First-principles data

Formula  Space group  System  Theory  Remark  Result  expt.
WC  R3m  neutral W vacancy (site 1 of 2), 28-atom cell, C-rich  PET-MAD-S 1.6 (machine-learned potential)  doubtful: it includes the strain energy of another functional's geometry  formation enthalpy 2.92 eV  -
rutile-type SiO₂  -  -  DFT-LDA  -  lattice parameter a 4.163 Å; c lattice constant 2.673 Å; ρ 4.308 g/cc; average nearest-neighbor distance ⟨d_NN⟩ 1.760 Å; min. internuclear distance 1.760 Å  a = 4.177, c = 2.666 Å (single crystal, 297 K, single-crystal X-ray diffraction), density 4.28 g/cm³ (stishovite, ambient conditions)
L12 Sn₃La  -  -  rSCAN  -  mean density of states in a window of roughly ±0.4 eV centred on E_F 0.531 states/eV per atom  -
SnHfSi₂O₈  Imm2  -  GGA-PBEsol  -  orientationally averaged effective hole mass (harmonic average) 1.555 m_0  -
InSbSe₃  C2/m  atomically thin sheet, 1L nanosheet  MACE-MPA-0+D3(BJ) (machine-learned potential)  -  energy of cleavage 0.30 J/m2  -
HfZrSi2O8  I-4m2  Ge substituting for Si (site 2 of 2), 1 in 6  GGA-PBEsol  doubtful  ⟨d_NN⟩ (dopant site, 4-fold coordination) 1.747 Å  -
NiCuAl₂ intermetallic  P4/mmm  gallium dopant on an aluminum site (GaAl), 12.5% Ga doping  GGA-PBE  -  mean density of states in a window of roughly ±0.4 eV centred on E_F 0.250 states/eV per atom  -
ZrHO  F4̄3m  -  TPSS  doubtful: it includes the strain energy of another functional's geometry  formation energy referenced to the Fm3̄m phases of ZrH₂ and ZrO₂ 220.0 meV per atom  -